Simulation summary

ordered Mg2AgIn0.5Ga0.5S4 (Amm2, No. 38) was studied in mTASK, where its onset of strong absorption (10 per μm) equals 4.303 eV, its reflectance at 589 nm equals 11.56 %, its refractive index at 589 nm equals 2.030, its extinction coefficient at 589 nm equals 0.000, its refractive index at 193 nm equals 2.300 and its extinction coefficient at 193 nm equals 0.888. PbGe2Si5 (Fmm2) was studied in GGA-PBEsol, where its onset of strong absorption (10 per μm) equals 1.559 eV, its reflectance at 589 nm equals 49.27 %, its refractive index at 589 nm equals 5.194, its extinction coefficient at 589 nm equals 1.609, its refractive index at 193 nm equals 0.767 and its extinction coefficient at 193 nm equals 2.403. Within HSE, ordered Mg0.4Cd0.4Hg0.2S0.2Se0.8 (Pm, No. 6) is found to have an onset of strong absorption (10 per μm) of 2.816 eV, a reflectance at 589 nm of 20.94 %, a refractive index at 589 nm of 2.672, an extinction coefficient at 589 nm of 0.186, a refractive index at 193 nm of 2.455 and an extinction coefficient at 193 nm of 1.542. ZrTeSe4 (P2/m, No. 10) was studied in rev-vdW-DF2, where its onset of strong absorption (10 per μm) equals 1.218 eV, its reflectance at 589 nm equals 50.04 %, its refractive index at 589 nm equals 3.950, its extinction coefficient at 589 nm equals 2.670, its refractive index at 193 nm equals 1.278 and its extinction coefficient at 193 nm equals 1.704. Within rSCAN, hexagonal MoSi2 is found to have an onset of strong absorption (10 per μm) of 1.306 eV, a reflectance at 589 nm of 54.73 %, a refractive index at 589 nm of 5.337, an extinction coefficient at 589 nm of 2.645, a refractive index at 193 nm of 2.528 and an extinction coefficient at 193 nm of 3.681. Experiment gives MoSi2 (C11b, I4/mmm) a refractive index of 2.991 (single crystal, at 400 nm, along c, ellipsometry). SrH2F4 (Fddd, No. 70) was studied in HSE, where its onset of strong absorption (10 per μm) equals 10.65 eV, its reflectance at 589 nm equals 2.202 %, its refractive index at 589 nm equals 1.349, its extinction coefficient at 589 nm equals 0.000, its refractive index at 193 nm equals 1.394 and its extinction coefficient at 193 nm equals 0.000. Within HSE, BaLaCuS3 (Cmcm, No. 63) is found to have an onset of strong absorption (10 per μm) of 3.812 eV, a reflectance at 589 nm of 18.67 %, a refractive index at 589 nm of 2.522, an extinction coefficient at 589 nm of 0.000, a refractive index at 193 nm of 2.643 and an extinction coefficient at 193 nm of 1.213. Within MN15, Cu3AgZn2Zr2Se8 (C2, No. 5) is found to have an onset of strong absorption (10 per μm) of 4.188 eV, a reflectance at 589 nm of 21.70 %, a refractive index at 589 nm of 2.744, an extinction coefficient at 589 nm of 0.000, a refractive index at 193 nm of 2.213 and an extinction coefficient at 193 nm of 1.788. MgBeZn2O4 (I-42m) was studied in TASK, where its onset of strong absorption (10 per μm) equals 5.237 eV, its reflectance at 589 nm equals 7.096 %, its refractive index at 589 nm equals 1.726, its extinction coefficient at 589 nm equals 0.000, its refractive index at 193 nm equals 1.828 and its extinction coefficient at 193 nm equals 0.227. Within N12-SX, ilmenite NiTiO3 (R-3, No. 148) is found to have an onset of strong absorption (10 per μm) of 4.009 eV, a reflectance at 589 nm of 16.65 %, a refractive index at 589 nm of 2.379, an extinction coefficient at 589 nm of 0.000, a refractive index at 193 nm of 2.334 and an extinction coefficient at 193 nm of 0.952. Within DD-RSH-CAM, Sn2ZnO3 (Pmn21) is found to have an onset of strong absorption (10 per μm) of 2.756 eV, a reflectance at 589 nm of 18.51 %, a refractive index at 589 nm of 2.510, an extinction coefficient at 589 nm of 0.000, a refractive index at 193 nm of 1.728 and an extinction coefficient at 193 nm of 1.016. Within MN12-SX, Mg3BN3 (P4/mmm, No. 123) is found to have an onset of strong absorption (10 per μm) of 4.492 eV, a reflectance at 589 nm of 13.62 %, a refractive index at 589 nm of 2.167, an extinction coefficient at 589 nm of 0.064, a refractive index at 193 nm of 2.304 and an extinction coefficient at 193 nm of 0.497. Within optB86b-vdW, ordered Sn0.4Ge0.6S0.2Te0.5Se0.3 (Pm, No. 6) is found to have an onset of strong absorption (10 per μm) of 0.860 eV, a reflectance at 589 nm of 68.35 %, a refractive index at 589 nm of 4.474, an extinction coefficient at 589 nm of 5.155, a refractive index at 193 nm of 1.020 and an extinction coefficient at 193 nm of 1.980. SnSe (P21/m, No. 11) was studied in r2SCAN+rVV10, where its onset of strong absorption (10 per μm) equals 1.149 eV, its reflectance at 589 nm equals 56.58 %, its refractive index at 589 nm equals 4.976, its extinction coefficient at 589 nm equals 3.182, its refractive index at 193 nm equals 0.941 and its extinction coefficient at 193 nm equals 2.049. When SnSe (orthorhombic distorted rock salt, Pnma) is measured, the refractive index is 3.9 (300 K). Within WC, OsGe (P213, No. 198) is found to have an onset of strong absorption (10 per μm) of 0.904 eV, a reflectance at 589 nm of 48.81 %, a refractive index at 589 nm of 4.568, an extinction coefficient at 589 nm of 2.166, a refractive index at 193 nm of 2.648 and an extinction coefficient at 193 nm of 2.915. Within r²SCAN, VMoO5 (P4/n, No. 85) (remark: doubtful) is found to have an onset of strong absorption (10 per μm) of 1.869 eV, a reflectance at 589 nm of 24.22 %, a refractive index at 589 nm of 2.483, an extinction coefficient at 589 nm of 0.988, a refractive index at 193 nm of 1.548 and an extinction coefficient at 193 nm of 1.303. Within r²SCAN, Ca2Ag3AuSi2S8 (P2, No. 3) is found to have an onset of strong absorption (10 per μm) of 2.979 eV, a reflectance at 589 nm of 21.54 %, a refractive index at 589 nm of 2.731, an extinction coefficient at 589 nm of 0.053, a refractive index at 193 nm of 2.180 and an extinction coefficient at 193 nm of 1.658. Within GGA-PBEsol, orthorhombic Bi2SiO5 (Cmc21, No. 36) is found to have an onset of strong absorption (10 per μm) of 4.241 eV, a reflectance at 589 nm of 17.22 %, a refractive index at 589 nm of 2.419, an extinction coefficient at 589 nm of 0.000, a refractive index at 193 nm of 2.547 and an extinction coefficient at 193 nm of 1.464. Within HSE, Lu4Te3O4 (C2/m) (remark: doubtful: the k-mesh, or the interpolation on it, may be too coarse) is found to have an onset of strong absorption (10 per μm) of 1.183 eV, a reflectance at 589 nm of 12.34 %, a refractive index at 589 nm of 1.399 and an extinction coefficient at 589 nm of 0.793. β-MgMoO4 (C2/m) was studied in EV93, where its onset of strong absorption (10 per μm) equals 4.120 eV, its reflectance at 589 nm equals 13.18 %, its refractive index at 589 nm equals 2.140, its extinction coefficient at 589 nm equals 0.000, its refractive index at 193 nm equals 2.010 and its extinction coefficient at 193 nm equals 0.768. Experiment gives it a refractive index of 1.82 (powder, at 589 nm, least principal value, grain immersion in white light). ordered CdS0.75Se0.25 (Cm, No. 8) was studied in GW (G₀W₀@HSE06), where its onset of strong absorption (10 per μm) equals 3.447 eV, its reflectance at 589 nm equals 18.59 %, its refractive index at 589 nm equals 2.515, its extinction coefficient at 589 nm equals 0.042, its refractive index at 193 nm equals 2.842 and its extinction coefficient at 193 nm equals 1.212. Experiment gives CdS0.75Se0.25 (alloy, P63mc) a refractive index of 2.32 (film, transmission). Within r2SCAN+D3(BJ), SnBiSe3 (R-3, No. 148) is found to have an onset of strong absorption (10 per μm) of 1.550 eV, a reflectance at 589 nm of 38.99 %, a refractive index at 589 nm of 4.166, an extinction coefficient at 589 nm of 0.793, a refractive index at 193 nm of 1.419 and an extinction coefficient at 193 nm of 1.783. Lu2ZrTiO7 (Imma, No. 74) was studied in GGA-PBEsol, where its onset of strong absorption (10 per μm) equals 3.286 eV, its reflectance at 589 nm equals 17.59 %, its refractive index at 589 nm equals 2.445, its extinction coefficient at 589 nm equals 0.000, its refractive index at 193 nm equals 2.731 and its extinction coefficient at 193 nm equals 1.038. H substituting for Si in 2H-SiC (P63mc) (1 in 24) was studied in MGGAC (remark: doubtful), where its onset of strong absorption (10 per μm) equals 5.715 eV, its reflectance at 589 nm equals 19.70 %, its refractive index at 589 nm equals 2.591, its extinction coefficient at 589 nm equals 0.102, its refractive index at 193 nm equals 3.522 and its extinction coefficient at 193 nm equals 0.732.